Relaxed structures from a DFT study of interstitial Mn in CdSe (P63mc)

They can include metastable forms and reference structures, such as a clean host or a free molecule. Learned potentials proposed many of the starting structures, and made any amorphous part.

A periodic cell (Cd48MnSe48, charge +2, atomic moments summing to 4.6 μB), relaxed in r2SCAN+rVV10:
97
Lattice="0 0 14.0861 12.9489 7.476 0 0 14.9521 0" pbc="T T T"
Mn 0.006 14.884 1.411
Se 0.003 2.327 2.557
Se 2.175 6.178 2.628
Se 6.516 6.264 2.628
Se 0.006 9.924 2.625
Se 4.27 9.968 2.632
Se 8.597 9.991 2.621
Se 6.447 13.739 2.629
Se 10.786 13.654 2.628
Se 2.063 13.765 2.576
Se 8.691 17.441 2.632
Se 4.365 17.469 2.621
Se 10.9 21.237 2.576
Cd 0.006 4.967 3.495
Cd 4.369 5.002 3.525
Cd 2.147 8.666 3.533
Cd 6.444 8.752 3.527
Cd 4.342 12.441 3.518
Cd 8.593 12.475 3.525
Cd 10.816 16.141 3.533
Cd 6.516 16.228 3.528
Cd 8.62 19.914 3.515
Cd 10.67 8.784 3.624
Cd 0.01 12.317 3.634
Cd 2.29 16.267 3.622
Se 0.005 4.946 6.125
Se 4.295 12.474 6.144
Se 8.664 19.949 6.142
Se 4.327 4.978 6.155
Se 2.144 8.72 6.163
Se 6.48 8.733 6.156
Se 10.792 8.72 6.219
Se 0.007 12.462 6.225
Se 8.631 12.453 6.155
Se 2.165 16.199 6.217
Se 6.476 16.209 6.157
Se 10.815 16.196 6.163
Cd 2.161 6.22 7.004
Cd 6.483 6.237 7.006
Cd 4.31 9.965 7.01
Cd 6.477 13.713 7.008
Cd 10.797 13.696 7.004
Cd 8.648 17.44 7.008
Cd 0.004 2.495 7.085
Cd 4.339 2.504 7.069
Cd 0.006 9.955 7.091
Cd 8.618 9.979 7.066
Cd 2.17 13.707 7.095
Cd 10.791 21.178 7.093
Se 2.166 6.243 9.646
Se 6.465 6.237 9.646
Se 4.32 9.954 9.65
Se 6.492 13.713 9.648
Se 10.789 13.72 9.645
Se 8.636 17.428 9.648
Se 0.002 2.493 9.728
Se 4.312 2.492 9.711
Se 0.004 10.005 9.734
Se 8.641 9.968 9.708
Se 2.165 13.708 9.739
Se 10.791 21.18 9.737
Cd 0.002 5.019 10.486
Cd 4.314 4.998 10.531
Cd 2.165 8.723 10.537
Cd 6.471 8.717 10.535
Cd 4.355 12.441 10.482
Cd 8.642 12.473 10.532
Cd 6.484 16.194 10.535
Cd 10.791 16.199 10.538
Cd 8.601 19.915 10.481
Cd 2.165 1.253 10.584
Cd 10.787 8.725 10.577
Cd 0.005 12.484 10.623
Se 0.003 5.127 13.144
Se 4.471 12.37 13.14
Se 8.487 19.843 13.14
Se 4.278 4.979 13.18
Se 6.509 8.704 13.184
Se 2.148 8.771 13.187
Se 8.679 12.453 13.181
Se 6.441 16.18 13.184
Se 10.808 16.248 13.187
Se 2.105 1.221 13.272
Se 10.84 8.69 13.266
Se 0.007 12.595 13.323
Cd 10.556 6.135 13.937
Cd 12.94 10.177 13.931
Cd 2.405 13.62 13.936
Cd 4.307 2.5 14.065
Cd 6.409 6.235 14.076
Cd 2.186 6.292 14.077
Cd 4.343 9.899 14.082
Cd 0.004 10.026 14.071
Cd 8.643 9.972 14.066
Cd 6.551 13.711 14.078
Cd 10.771 13.769 14.077
Cd 8.61 17.371 14.081

A periodic cell (Cd24MnSe24, charge +1, atomic moments summing to 3.9 μB), relaxed in r2SCAN+rVV10 with forces of up to 0.14 eV/Å left:
49
Lattice="8.6326 0 -7.0431 -4.3163 7.476 -7.0431 4.3163 7.476 7.0431" pbc="T T T"
Cd 2.21 8.713 -10.552
Mn 6.457 3.738 -8.464
Se 4.349 4.971 -7.955
Se 6.485 8.748 -7.951
Se 2.205 8.71 -7.921
Cd 4.341 9.995 -7.056
Cd 6.514 13.601 -7.053
Cd 2.076 6.265 -7.007
Cd 0.04 9.944 -7.047
Cd 6.463 6.362 -6.92
Se -2.092 6.26 -4.462
Se 8.647 9.973 -4.458
Se 2.188 6.212 -4.394
Se 0.047 9.981 -4.416
Se 4.344 9.975 -4.424
Se 6.527 13.729 -4.435
Se 4.361 2.486 -4.332
Se 8.679 2.5 -4.33
Se 6.496 6.255 -4.329
Cd 0.018 4.965 -3.552
Cd 2.196 8.722 -3.565
Cd 4.365 12.466 -3.587
Cd 8.7 12.478 -3.637
Cd 4.341 4.988 -3.518
Cd 8.669 5.005 -3.53
Cd -2.087 8.721 -3.544
Cd 6.502 8.769 -3.54
Se 2.208 1.232 -0.902
Se -0.025 4.956 -0.859
Se 4.329 4.954 -0.884
Se 8.641 5.008 -0.894
Se 2.162 8.716 -0.921
Se 6.485 8.705 -0.904
Se 10.817 8.748 -0.927
Se 4.363 12.429 -0.945
Se 0.051 12.473 -0.924
Cd 0.015 9.979 -0.051
Cd 4.326 9.953 -0.051
Cd 2.224 13.688 -0.054
Cd 6.473 6.224 -0.012
Cd 2.263 6.276 0.007
Cd 0.122 2.399 0.121
Cd 8.553 9.895 0.124
Se 2.187 6.234 2.627
Se 6.52 6.235 2.619
Se 4.384 9.966 2.585
Cd 2.2 8.747 3.399
Cd 4.367 4.994 3.476
Cd 6.499 8.707 3.506

A periodic cell (Cd24MnSe24, charge +1, atomic moments summing to 3.8 μB), relaxed in r2SCAN+rVV10:
49
Lattice="8.6326 0 -7.0431 -4.3163 7.476 -7.0431 4.3163 7.476 7.0431" pbc="T T T"
Cd 4.304 5.015 -10.544
Se 4.199 4.976 -7.912
Se 2.066 8.646 -7.926
Se 6.454 8.695 -7.908
Cd 4.337 2.493 -7.051
Cd 2.004 6.153 -7.075
Cd 4.248 9.883 -7.114
Cd 8.607 2.484 -7.004
Cd 6.346 6.214 -7.022
Cd -2.243 6.419 -6.954
Cd 8.496 9.883 -6.798
Se 4.334 9.974 -4.473
Se 4.326 2.508 -4.414
Se 8.638 2.478 -4.371
Se 2.096 6.167 -4.445
Se 6.436 6.231 -4.392
Se 0.039 10.029 -4.365
Se 6.444 13.699 -4.359
Se -2.181 6.273 -4.349
Se 8.599 9.957 -4.217
Cd 2.208 8.665 -3.682
Cd 4.277 12.439 -3.563
Cd 2.188 1.272 -3.528
Cd 6.46 1.259 -3.524
Cd -0.046 4.984 -3.492
Cd 4.284 4.984 -3.539
Cd 8.59 4.978 -3.547
Cd 6.409 8.698 -3.49
Cd 10.795 8.711 -3.47
Cd -2.115 8.778 -3.504
Mn 1.738 11.01 -1.257
Se 2.259 8.633 -0.998
Se 2.159 1.341 -0.887
Se 8.57 4.912 -0.908
Se -0.123 4.968 -0.861
Se 4.261 5.003 -0.895
Se 6.52 8.687 -0.867
Se 4.068 12.327 -0.888
Se -0.06 12.619 -0.945
Se 10.793 8.684 -0.838
Cd 4.32 2.537 0.029
Cd 2.057 6.104 0.004
Cd 6.44 6.197 -0.032
Cd 10.592 6.234 0.072
Cd 4.405 9.816 0.107
Se 2.093 6.262 2.618
Se 6.489 6.275 2.604
Se 4.304 9.965 2.705
Cd 4.296 5.102 3.418

A periodic cell (Cd24MnSe24, charge +2, atomic moments summing to 4.6 μB), relaxed in r2SCAN+rVV10 with forces of up to 0.19 eV/Å left:
49
Lattice="8.6326 0 -7.0431 -4.3163 7.476 -7.0431 4.3163 7.476 7.0431" pbc="T T T"
Cd 4.5 5.041 -10.712
Cd 2.22 8.697 -10.522
Se 4.245 4.904 -7.978
Se 6.438 8.694 -7.893
Se 2.178 8.768 -7.886
Cd 6.553 6.226 -7.052
Cd -2.173 6.252 -7.062
Cd 8.6 9.918 -6.995
Cd 0.019 9.996 -6.993
Cd 4.327 9.991 -6.984
Cd 6.533 13.659 -6.997
Cd 4.464 2.403 -6.928
Cd 2.196 6.359 -6.933
Se 8.67 2.456 -4.372
Se 6.489 6.08 -4.43
Se -2.006 6.271 -4.435
Se 0.048 9.977 -4.365
Se 4.365 2.458 -4.338
Se 2.21 6.251 -4.341
Se 4.382 9.995 -4.316
Se 8.607 9.962 -4.323
Se 6.518 13.659 -4.33
Cd 6.483 8.527 -3.641
Cd 4.215 12.556 -3.641
Cd 2.178 1.281 -3.492
Cd 4.314 4.941 -3.476
Cd 8.691 4.931 -3.493
Cd 0.079 4.965 -3.494
Cd -2.106 8.749 -3.496
Cd 2.191 8.748 -3.477
Cd 10.79 8.699 -3.482
Cd -0.02 12.448 -3.486
Mn 6.501 11.174 -1.879
Se 2.222 1.238 -0.866
Se -0.003 4.911 -0.868
Se 4.302 5.003 -0.853
Se 6.488 8.8 -0.91
Se 4.439 12.388 -0.917
Se 8.67 4.997 -0.847
Se 2.108 8.669 -0.842
Se 10.855 8.66 -0.848
Se 0.048 12.401 -0.842
Cd 0.049 2.435 0.042
Cd 6.484 6.141 0.002
Cd 2.122 6.183 0.047
Cd 4.197 9.874 0.11
Se 6.399 6.294 2.624
Se 2.162 6.228 2.676
Se 4.313 9.958 2.702

A periodic cell (Cd48MnSe48, charge +2, atomic moments summing to 4.6 μB), relaxed in r2SCAN+rVV10 with forces of up to 0.10 eV/Å left:
97
Lattice="0 0 14.0861 12.9489 7.476 0 0 14.9521 0" pbc="T T T"
Cd 0.004 2.491 0.031
Cd 2.163 6.233 0.021
Cd 4.32 17.439 0.027
Se 6.606 6.299 2.589
Se 0.003 9.934 2.621
Se 4.324 9.936 2.62
Se 8.662 9.98 2.621
Se 2.163 13.552 2.588
Se 6.455 13.721 2.621
Se 10.666 13.778 2.587
Se 8.608 17.458 2.621
Se 10.822 21.198 2.622
Se 0.063 2.528 2.717
Se 4.261 2.522 2.713
Se 2.167 6.17 2.708
Cd 4.498 5.084 3.368
Cd 12.779 12.572 3.372
Cd 2.159 15.984 3.373
Cd 2.164 8.711 3.498
Cd 10.807 8.73 3.498
Cd 6.502 8.771 3.512
Cd 4.36 12.41 3.512
Cd 8.576 12.449 3.512
Cd 6.464 16.204 3.499
Cd 10.768 16.251 3.511
Cd 8.698 19.927 3.512
Cd 12.915 19.884 3.511
Mn 2.158 3.735 5.043
Se 2.16 1.368 6.105
Se 0.111 4.921 6.104
Se 4.211 4.918 6.102
Se 10.744 8.689 6.141
Se 2.161 8.775 6.14
Se 6.525 16.168 6.142
Se 10.843 16.185 6.149
Se 12.93 19.976 6.15
Se 6.427 8.711 6.15
Se 8.662 12.416 6.151
Se 4.337 12.504 6.15
Se 8.606 19.89 6.15
Cd 6.516 6.245 7.04
Cd 4.308 10.018 7.05
Cd 2.158 13.658 7.044
Cd 10.754 13.721 7.044
Cd 10.741 6.21 7.053
Cd 8.595 9.926 7.051
Cd 0.014 10.015 7.051
Cd 6.527 13.688 7.052
Cd 8.676 17.401 7.052
Cd 2.164 6.379 7.157
Cd 12.817 9.89 7.156
Cd 4.449 17.366 7.157
Se 6.455 6.212 9.663
Se 10.784 6.235 9.682
Se 0.012 9.968 9.68
Se 4.309 9.97 9.679
Se 8.636 9.953 9.681
Se 2.16 13.727 9.666
Se 6.487 13.71 9.681
Se 10.815 13.69 9.666
Se 8.633 17.428 9.681
Se 2.163 6.232 9.754
Se 12.946 9.963 9.753
Se 4.322 17.437 9.753
Cd 6.468 8.718 10.534
Cd 8.637 12.447 10.537
Cd 4.325 12.463 10.537
Cd 10.8 16.197 10.536
Cd 8.632 19.924 10.535
Cd 12.943 19.938 10.536
Cd 4.327 4.983 10.617
Cd 2.161 8.744 10.596
Cd 10.772 8.708 10.603
Cd 12.945 12.462 10.614
Cd 2.158 16.185 10.615
Cd 6.496 16.183 10.6
Se 2.161 8.713 13.236
Se 6.477 8.729 13.174
Se 10.803 8.725 13.242
Se 4.329 12.452 13.176
Se 8.625 12.452 13.176
Se 6.468 16.201 13.24
Se 10.793 16.206 13.176
Se 8.646 19.927 13.175
Se 12.941 19.927 13.176
Se 0.003 4.983 13.256
Se 4.322 4.981 13.258
Se 2.16 16.192 13.258
Cd 6.509 6.244 14.019
Cd 2.161 13.667 14.018
Cd 10.765 13.72 14.017
Cd 4.329 9.97 14.058
Cd 8.627 9.969 14.058
Cd 6.479 13.695 14.059
Cd 8.644 17.445 14.059
Cd 12.944 17.446 14.059
Cd 10.793 21.17 14.06

A periodic cell (Cd24MnSe24, charge +2, atomic moments summing to 4.6 μB), relaxed in r2SCAN+rVV10:
49
Lattice="8.6326 0 -7.0431 -4.3163 7.476 -7.0431 4.3163 7.476 7.0431" pbc="T T T"
Mn 6.414 11.275 -9.266
Se 4.24 5.019 -7.952
Se 6.419 8.89 -8.046
Se 2.065 8.688 -7.928
Cd 6.401 6.252 -7.161
Cd 4.286 2.543 -7.034
Cd 8.589 2.566 -7.006
Cd 2.059 6.198 -7.049
Cd 4.151 9.913 -6.978
Se -2.207 6.075 -4.498
Se 6.258 6.37 -4.517
Se 4.344 2.518 -4.4
Se 2.078 6.234 -4.415
Se 8.65 9.906 -4.383
Se -0.061 9.979 -4.362
Se 4.237 9.993 -4.38
Se 6.495 13.742 -4.39
Se 8.686 2.58 -4.329
Cd 8.322 5.147 -3.66
Cd -2.176 8.509 -3.705
Cd 2.173 1.325 -3.519
Cd 6.5 1.285 -3.518
Cd -0.014 4.927 -3.523
Cd 4.212 4.987 -3.524
Cd 2.112 8.691 -3.49
Cd 6.427 8.812 -3.52
Cd 8.579 12.393 -3.532
Cd 4.357 12.474 -3.528
Se 8.688 4.94 -0.968
Se -0.15 12.376 -0.994
Se 2.06 1.246 -0.872
Se 4.303 4.948 -0.873
Se -0.038 5.042 -0.876
Se 2.156 8.647 -0.853
Se 6.48 8.741 -0.898
Se 10.771 8.788 -0.861
Se 4.243 12.403 -0.906
Cd 6.425 6.261 -0.079
Cd 2.132 13.702 -0.089
Cd 4.239 2.456 0.001
Cd 4.298 9.924 0.005
Cd 2.156 6.172 0.065
Cd 10.771 6.358 0.057
Cd 0.06 9.892 0.059
Se 6.607 6.329 2.552
Se 4.288 9.924 2.64
Se 2.131 6.093 2.754
Cd 4.537 5.057 3.342
Cd 2.179 8.647 3.548

A periodic cell (Cd48MnSe48, charge +2, atomic moments summing to 4.6 μB), relaxed in r2SCAN+rVV10:
97
Lattice="0 0 14.0861 12.9489 7.476 0 0 14.9521 0" pbc="T T T"
Cd 4.27 2.465 0
Cd 8.639 10.021 0.003
Cd 12.932 10.026 0.001
Cd 6.422 13.694 0
Cd 10.789 6.371 0.094
Cd 0.106 9.894 0.089
Cd 8.495 17.384 0.093
Se 2.159 6.239 2.625
Se 6.493 6.222 2.609
Se 4.309 9.962 2.626
Se 8.648 9.975 2.632
Se 12.926 9.974 2.631
Se 2.123 13.694 2.598
Se 6.46 13.721 2.629
Se 10.784 13.746 2.591
Se 4.314 17.433 2.629
Se 10.787 6.23 2.691
Se 12.942 17.446 2.688
Se 8.626 17.452 2.69
Cd 2.14 1.247 3.475
Cd 4.313 4.978 3.475
Cd 2.171 8.713 3.535
Cd 6.481 8.731 3.475
Cd 4.303 12.46 3.474
Cd 8.626 12.475 3.474
Cd 12.94 12.474 3.473
Cd 6.452 16.193 3.548
Cd 8.621 4.994 3.561
Cd 10.787 8.738 3.555
Cd 0.001 12.464 3.564
Cd 10.782 16.195 3.559
Se 2.159 1.266 6.117
Se 0.002 4.973 6.116
Se 4.295 4.982 6.117
Se 6.469 8.748 6.118
Se 8.618 12.449 6.117
Se 4.33 12.464 6.117
Se 8.629 4.993 6.207
Se 2.148 8.729 6.179
Se 10.788 8.689 6.201
Se 6.492 16.214 6.192
Se 10.784 16.204 6.204
Se 12.945 19.939 6.209
Cd 6.435 6.258 6.934
Cd 2.19 13.731 6.945
Cd 10.785 13.673 6.944
Cd 0.002 2.492 7.007
Cd 4.31 2.501 7.007
Cd 2.146 6.223 7.002
Cd 0.002 9.966 7.049
Cd 4.317 9.983 7.005
Cd 8.628 9.969 7.01
Cd 6.479 13.705 7.006
Cd 8.635 17.458 7.072
Cd 10.788 21.166 7.095
Se 6.29 6.347 9.598
Se 10.783 13.541 9.606
Se 2.315 13.809 9.606
Se 4.359 2.517 9.657
Se 2.107 6.245 9.652
Se 8.646 9.92 9.66
Se 12.94 9.921 9.657
Se 4.276 10.006 9.655
Se 6.519 13.735 9.656
Se 12.891 17.477 9.742
Se 8.717 17.515 9.772
Se 10.788 21.047 9.799
Cd 8.36 5.134 10.419
Cd 0.251 12.555 10.4
Cd 10.8 15.96 10.396
Cd 2.153 8.722 10.542
Cd 10.795 8.672 10.544
Cd 6.504 16.218 10.538
Cd 2.19 1.325 10.559
Cd 0.022 4.92 10.555
Cd 4.229 4.983 10.556
Cd 6.439 8.815 10.56
Cd 8.592 12.396 10.558
Cd 4.394 12.472 10.557
Mn 10.756 18.743 11.86
Se 10.775 16.365 13.104
Se 8.729 19.883 13.128
Se 12.819 19.862 13.114
Se 2.102 1.238 13.193
Se 4.343 4.956 13.19
Se 2.194 8.7 13.18
Se 6.514 8.719 13.193
Se 10.786 8.772 13.18
Se 4.27 12.437 13.191
Se 8.615 12.51 13.192
Se 12.941 12.516 13.189
Se 6.421 16.177 13.176
Cd 10.777 13.745 14.045
Cd 2.191 6.212 14.082
Cd 6.465 6.24 14.068
Cd 4.345 9.946 14.085
Cd 2.134 13.705 14.054

A periodic cell (Cd24MnSe24, charge +2, net moment 5 μB), relaxed in HSE06 with forces of up to 0.14 eV/Å left:
49
Lattice="8.6326 0 -7.0431 -4.3163 7.476 -7.0431 4.3163 7.476 7.0431" pbc="T T T"
Mn 4.343 7.404 -12.638
Se 4.36 4.978 -7.873
Se 2.111 8.731 -7.876
Se 6.512 8.788 -7.882
Cd 4.33 2.479 -7.009
Cd 2.224 6.253 -7.022
Cd 6.47 6.298 -7.029
Cd 4.301 9.907 -7.02
Se 8.65 2.344 -4.482
Se -2.218 6.308 -4.457
Se 6.598 13.771 -4.465
Se 4.288 2.535 -4.372
Se 6.476 6.208 -4.404
Se 2.16 6.295 -4.397
Se 8.668 9.932 -4.367
Se 4.389 9.957 -4.396
Se 0.075 10.057 -4.346
Cd 0.078 4.973 -3.557
Cd 8.635 4.992 -3.578
Cd 4.312 12.423 -3.563
Cd 2.159 1.285 -3.474
Cd 4.297 5.025 -3.501
Cd 6.518 8.683 -3.488
Cd 10.809 8.679 -3.485
Cd 2.214 8.772 -3.483
Cd 6.376 1.318 -3.428
Cd -2.01 8.81 -3.434
Cd 8.666 12.341 -3.417
Cd 0.068 12.534 -3.437
Se 8.503 4.886 -0.943
Se 4.279 4.997 -0.865
Se 0 5.123 -0.929
Se 6.516 8.701 -0.855
Se 4.481 12.387 -0.935
Se 2.124 1.244 -0.8
Se 10.83 8.693 -0.812
Se 2.159 8.778 -0.848
Se 0.027 12.602 -0.748
Cd -0.013 2.687 -0.146
Cd 10.573 6.139 -0.143
Cd 2.417 13.647 -0.136
Cd 6.42 6.229 0.021
Cd 2.182 6.295 0.026
Cd 4.355 9.909 0.025
Cd 0.034 10.049 0.042
Cd 4.289 2.54 0.059
Se 2.188 6.193 2.675
Se 6.532 6.278 2.672
Se 4.303 9.971 2.672

A periodic cell (Cd24MnSe24, charge +1, net moment 4 μB), relaxed in HSE06:
49
Lattice="8.6326 0 -7.0431 -4.3163 7.476 -7.0431 4.3163 7.476 7.0431" pbc="T T T"
Cd 6.334 8.679 -10.415
Se 2.102 8.781 -8.064
Se 4.29 5.002 -7.941
Se 6.371 8.725 -7.807
Cd 2.116 6.275 -7.175
Cd 8.591 9.978 -7.099
Cd 6.454 6.214 -7.047
Cd -2.137 6.26 -7.03
Cd 4.222 10.012 -7.026
Cd -0.059 9.947 -6.159
Se 8.699 2.527 -4.527
Se 2.112 6.316 -4.518
Se 4.303 2.517 -4.383
Se -2.159 6.281 -4.398
Se 6.528 6.266 -4.416
Se 4.292 9.99 -4.395
Se 8.623 9.997 -4.438
Se 6.456 13.688 -4.408
Cd 6.599 1.234 -3.694
Cd 4.293 5.15 -3.705
Se -0.007 9.989 -3.677
Cd 8.663 4.978 -3.553
Cd 10.755 8.743 -3.562
Cd 6.483 8.769 -3.559
Cd 8.646 12.465 -3.554
Cd 0.014 5.048 -3.546
Cd 4.282 12.483 -3.539
Cd 2.282 8.673 -3.377
Mn 4.236 2.497 -1.678
Se 2.129 1.226 -1.057
Se 4.272 4.966 -1.035
Se -0.017 5.014 -0.916
Se 8.631 4.984 -0.922
Se 6.436 8.725 -0.903
Se 10.756 8.733 -0.905
Se 4.281 12.471 -0.911
Se 2.16 8.691 -0.769
Se -0.006 12.527 -0.772
Cd -0.012 2.51 -0.141
Cd 6.45 6.203 -0.146
Cd 8.593 9.979 -0.08
Cd 2.148 6.185 0.003
Cd 10.747 6.257 0.005
Cd 4.303 9.993 -0.006
Se 6.449 6.173 2.51
Se 2.178 6.244 2.638
Se 4.265 10.037 2.624
Cd 6.347 8.644 3.307
Cd 4.323 5.153 3.658

A periodic cell (Cd24MnSe24, charge +1, net moment 4 μB), relaxed in DD-RSH-CAM with forces of up to 0.14 eV/Å left:
49
Lattice="8.6326 0 -7.0431 -4.3163 7.476 -7.0431 4.3163 7.476 7.0431" pbc="T T T"
Cd 6.336 8.681 -10.407
Se 2.112 8.779 -8.067
Se 4.292 5.003 -7.942
Se 6.368 8.724 -7.8
Cd 2.115 6.271 -7.178
Cd 6.457 6.215 -7.048
Cd -2.137 6.256 -7.026
Cd 4.227 10.015 -7.022
Cd -0.062 9.944 -6.109
Se 8.709 2.53 -4.533
Se 2.105 6.323 -4.524
Se 4.302 2.516 -4.397
Se -2.161 6.284 -4.397
Se 6.536 6.269 -4.417
Se 4.292 9.987 -4.393
Se 8.624 9.997 -4.447
Se 6.456 13.68 -4.408
Cd 6.613 1.227 -3.708
Cd 4.293 5.166 -3.72
Cd 8.668 4.979 -3.555
Cd 10.751 8.743 -3.563
Cd 6.485 8.772 -3.562
Se -0.005 9.989 -3.598
Cd 8.648 12.462 -3.557
Cd 0.011 5.053 -3.548
Cd 4.28 12.478 -3.54
Cd 2.282 8.674 -3.367
Mn 4.237 2.497 -1.709
Se 2.116 1.216 -1.067
Se 4.271 4.979 -1.038
Se -0.016 5.015 -0.918
Se 8.633 4.984 -0.925
Se 6.434 8.726 -0.904
Se 10.755 8.731 -0.904
Se 4.28 12.47 -0.912
Se 2.163 8.69 -0.76
Se -0.006 12.531 -0.764
Cd -0.015 2.512 -0.144
Cd 6.455 6.205 -0.149
Cd -0.042 9.979 -0.067
Cd 8.592 9.979 -0.097
Cd 2.144 6.188 0.008
Cd 10.746 6.256 0.005
Cd 4.302 9.995 -0.007
Se 6.447 6.16 2.502
Se 2.182 6.245 2.64
Se 4.257 10.042 2.622
Cd 6.333 8.634 3.287
Cd 4.322 5.152 3.668

A periodic cell (Cd24MnSe24, charge +2, net moment 5 μB), relaxed in HSE06:
49
Lattice="8.6326 0 -7.0431 -4.3163 7.476 -7.0431 4.3163 7.476 7.0431" pbc="T T T"
Mn 4.344 7.497 -12.967
Se 4.388 4.934 -7.881
Se 2.076 8.696 -7.887
Se 6.495 8.81 -7.889
Cd 4.354 2.442 -6.964
Cd 2.266 6.224 -7.021
Cd 6.439 6.329 -7.023
Cd 4.257 9.881 -7.026
Cd -0.065 9.968 -6.966
Cd 8.661 10.032 -6.968
Se 8.646 2.365 -4.494
Se -2.249 6.331 -4.495
Se 6.644 13.79 -4.5
Se 6.464 6.217 -4.399
Se 2.179 6.304 -4.398
Se 4.396 9.965 -4.403
Se 4.274 2.527 -4.329
Se 8.683 9.928 -4.333
Se 0.073 10.043 -4.334
Cd 0.029 5.047 -3.613
Cd 8.625 4.973 -3.606
Cd 4.395 12.456 -3.617
Cd 4.3 5.024 -3.476
Cd 6.517 8.692 -3.477
Cd -2.035 8.802 -3.451
Cd 2.227 8.778 -3.475
Cd 2.141 1.275 -3.43
Cd 6.4 1.31 -3.449
Cd 10.832 8.697 -3.433
Cd 8.673 12.373 -3.442
Cd 0.067 12.519 -3.437
Se 8.445 4.862 -0.96
Se 0 5.224 -0.963
Se 4.534 12.351 -0.967
Se 4.246 4.964 -0.836
Se 6.541 8.673 -0.837
Se 2.177 8.806 -0.835
Se 2.041 1.195 -0.737
Se 10.894 8.657 -0.741
Se 0.023 12.585 -0.747
Cd -0.022 2.832 -0.138
Cd 10.529 6.052 -0.144
Cd 2.463 13.552 -0.142
Cd 6.38 6.208 0.058
Cd 2.195 6.336 0.06
Cd 4.392 9.891 0.058
Se 2.187 6.213 2.708
Se 6.541 6.27 2.705
Se 4.312 10.002 2.706

A periodic cell (Cd24MnSe24, charge +2, net moment 5 μB), relaxed in DD-RSH-CAM:
49
Lattice="8.6326 0 -7.0431 -4.3163 7.476 -7.0431 4.3163 7.476 7.0431" pbc="T T T"
Mn 4.345 7.501 -12.971
Se 4.391 4.928 -7.879
Se 2.068 8.696 -7.885
Se 6.498 8.816 -7.889
Cd 4.361 2.435 -6.966
Cd 2.272 6.225 -7.019
Cd 6.436 6.335 -7.022
Cd 4.255 9.874 -7.024
Cd -0.075 9.965 -6.968
Cd 8.663 10.04 -6.969
Se 8.647 2.384 -4.495
Se -2.236 6.322 -4.5
Se 6.628 13.783 -4.503
Se 6.464 6.216 -4.399
Se 2.178 6.306 -4.397
Se 4.397 9.963 -4.403
Se 4.27 2.525 -4.328
Se 8.686 9.927 -4.332
Se 0.074 10.047 -4.334
Cd 0.028 5.047 -3.618
Cd 8.626 4.976 -3.61
Cd 4.395 12.456 -3.623
Cd 4.3 5.024 -3.478
Cd 6.518 8.691 -3.479
Cd -2.032 8.802 -3.452
Cd 2.226 8.779 -3.477
Cd 2.14 1.276 -3.417
Cd 6.398 1.311 -3.448
Cd 10.831 8.697 -3.421
Cd 8.672 12.374 -3.442
Cd 0.068 12.521 -3.43
Se 8.419 4.848 -0.968
Se 0.001 5.252 -0.973
Se 4.561 12.334 -0.976
Se 4.243 4.961 -0.837
Se 6.544 8.671 -0.838
Se 2.175 8.809 -0.836
Se 2.028 1.184 -0.72
Se 10.907 8.648 -0.725
Se 0.023 12.598 -0.738
Cd -0.021 2.859 -0.15
Cd 10.505 6.039 -0.156
Cd 2.489 13.536 -0.156
Cd 6.373 6.209 0.06
Cd 2.199 6.341 0.062
Cd 4.394 9.884 0.061
Se 2.191 6.215 2.712
Se 6.539 6.275 2.709
Se 4.31 9.997 2.712

A periodic cell (Cd24MnSe24, charge +1, atomic moments summing to 3.8 μB), relaxed in r2SCAN+rVV10 with forces of up to 0.11 eV/Å left:
49
Lattice="8.6326 0 -7.0431 -4.3163 7.476 -7.0431 4.3163 7.476 7.0431" pbc="T T T"
Cd 6.325 8.679 -10.408
Se 2.096 8.785 -8.079
Se 4.287 4.996 -7.936
Se 6.356 8.719 -7.79
Cd 2.113 6.284 -7.191
Cd 6.453 6.203 -7.043
Cd -2.129 6.282 -7.028
Cd 4.202 10.009 -7.024
Cd -0.064 9.948 -6.169
Se 8.711 2.532 -4.544
Se 2.104 6.319 -4.535
Se 8.624 9.999 -4.45
Se 4.303 2.516 -4.351
Se -2.155 6.285 -4.399
Se 6.535 6.264 -4.411
Se 4.291 9.992 -4.394
Se 6.454 13.685 -4.403
Cd 6.611 1.237 -3.701
Cd 4.288 5.156 -3.712
Se -0.007 9.99 -3.676
Cd 8.667 4.973 -3.551
Cd 10.754 8.745 -3.559
Cd 6.484 8.771 -3.557
Cd 8.65 12.466 -3.552
Cd 0.018 5.055 -3.543
Cd 4.278 12.485 -3.538
Cd 2.288 8.664 -3.371
Mn 4.243 2.501 -1.671
Se 2.136 1.229 -1.075
Se 4.266 4.96 -1.047
Se -0.015 5.013 -0.914
Se 8.628 4.98 -0.921
Se 6.44 8.725 -0.898
Se 10.751 8.737 -0.9
Se 4.277 12.472 -0.91
Se 2.169 8.678 -0.751
Se -0.004 12.54 -0.754
Cd -0.001 2.503 -0.157
Cd 6.438 6.195 -0.163
Cd -0.043 9.977 -0.078
Cd 8.592 9.978 -0.055
Cd 2.155 6.166 0.01
Cd 10.737 6.26 0.008
Cd 4.309 9.996 -0.002
Se 6.451 6.163 2.492
Se 2.18 6.242 2.641
Se 4.264 10.045 2.629
Cd 6.344 8.636 3.298
Cd 4.329 5.163 3.667
